[bond-order (force field)] wurtzite CdSe (P63mc), -1.2% biaxial strain in the (0001) plane (remark: without LO-TO splitting): highest-frequency Γ mode without LO–TO splitting = 233 cm-1
[GGA-PBE] HfSiC₂ (R3m, #160), +0.75% (0001) biaxial strain (remark: without LO-TO splitting): highest-frequency Γ mode without LO–TO splitting = 760 cm-1
[GGA-PBEsol] spinel CdAl2S4 (Fd-3m) (remark: without LO-TO splitting): highest-frequency Γ mode without LO–TO splitting = 432 cm-1; vs experimental value: CdAl2S4 (I-4): highest zone-centre phonon = 449 cm⁻¹ (single crystal, Raman scattering)
[GGA-PBEsol] 4H-Ge (remark: doubtful: the k-mesh, or the interpolation on it, may be too coarse; without LO-TO splitting): highest-frequency Γ mode without LO–TO splitting = 289 cm-1; vs experimental value: Ge (Fd-3m): highest zone-centre phonon = 300 cm⁻¹ (at room temperature, by Raman spectroscopy, on intrinsic Ge)
[PBE+D3(BJ)] SnCdO₂ (P4mm, #99) (remark: without LO-TO splitting): highest-frequency Γ mode without LO–TO splitting = 464 cm-1
[PET-OMAD-S (machine-learned potential)] Pb2Ge3Si3 (Cm) (remark: without LO-TO splitting): highest-frequency Γ mode without LO–TO splitting = 442 cm-1
[GGA-PBEsol] InGaAlAs₃ (P3m1, #156) (remark: without LO-TO splitting): highest-frequency Γ mode without LO–TO splitting = 358 cm-1
[DFT-LDA] cubic perovskite CsPbF₃, -1% (001) biaxial strain (remark: without LO-TO splitting): highest-frequency Γ mode without LO–TO splitting = 276 cm-1
[GGA-PBE] HfO2 (Pnma) (remark: doubtful; without LO-TO splitting): highest-frequency Γ mode without LO–TO splitting = 951 cm-1; vs experimental value: HfO2 (P21/c): highest zone-centre phonon = 773 cm⁻¹ (Raman scattering)
[GGA-PBEsol] TaRuN (P4/nmm, #129) (remark: without LO-TO splitting): highest-frequency Γ mode without LO–TO splitting = 580 cm-1
[GGA-PBEsol] 2H-CuAlO₂ (P6₃/mmc, #194), at 4 GPa (remark: without LO-TO splitting): highest-frequency Γ mode without LO–TO splitting = 853 cm-1; vs experimental value: CuAlO2 (delafossite, R-3m) at ambient pressure: highest zone-centre phonon = 767 cm⁻¹ (powder, Raman spectroscopy)
[GFN1-xTB (tight binding)] NiSi2 (Fm-3m), -2% uniaxial strain along [001] (remark: without LO-TO splitting): highest-frequency Γ mode without LO–TO splitting = 218 cm-1
[GGA-PBEsol] WC-type CrC (P6̄m2, #187), -3% (0001) biaxial strain (remark: without LO-TO splitting): highest-frequency Γ mode without LO–TO splitting = 650 cm-1
[MACE-MPA-0 (machine-learned potential)] ordered ZnSe₀.₅Te₀.₅ (P4̄m2, #115) (remark: without LO-TO splitting): highest-frequency Γ mode without LO–TO splitting = 179 cm-1
[MACE-MPA-0 (machine-learned potential)] Ga₂GeSiO₇ (Cm, #8) (remark: without LO-TO splitting): highest-frequency Γ mode without LO–TO splitting = 1001 cm-1
[SevenNet-l3i5 (machine-learned potential)] SrCaZr₂O₆ (P4/mmm, #123) (remark: without LO-TO splitting): highest-frequency Γ mode without LO–TO splitting = 772 cm-1
[SevenNet-0 (machine-learned potential)] AuAlO2 (R-3m) (remark: without LO-TO splitting): highest-frequency Γ mode without LO–TO splitting = 659 cm-1
[GGA-PBE] zinc blende AlP, +2.25% equibiaxial strain in (001), other strain components zero (remark: without LO-TO splitting): highest-frequency Γ mode without LO–TO splitting = 406 cm-1; vs experimental value: unstrained AlP (F-43m): zone-centre TO phonon = 13.2 THz, or 440.3 cm⁻¹
[GGA-PBEsol] In₂Cu (Fm3̄m, #225), under uniaxial strain of +0.8% in the [001] direction (remark: without LO-TO splitting): highest-frequency Γ mode without LO–TO splitting = 159 cm-1
[MACE-MPA-0+D3(BJ) (machine-learned potential)] AuCl (P6₃mc, #186) (remark: without LO-TO splitting): highest-frequency Γ mode without LO–TO splitting = 304 cm-1
[PBE+D3] In2PSb (P-4m2), on the lattice of In2AsSb (remark: without LO-TO splitting): highest-frequency Γ mode without LO–TO splitting = 268 cm-1
[MACE-MPA-0 (machine-learned potential)] CoRh (P3m1, #156) (remark: without LO-TO splitting): highest-frequency Γ mode without LO–TO splitting = 246 cm-1
[GGA-PBE] CdZn3S2Se2 (P3m1), -2.4% biaxial strain in the (0001) plane (remark: without LO-TO splitting): highest-frequency Γ mode without LO–TO splitting = 311 cm-1
[EAM (force field)] TaWAl₆ (P4/mmm, #123) (remark: without LO-TO splitting): highest-frequency Γ mode without LO–TO splitting = 282 cm-1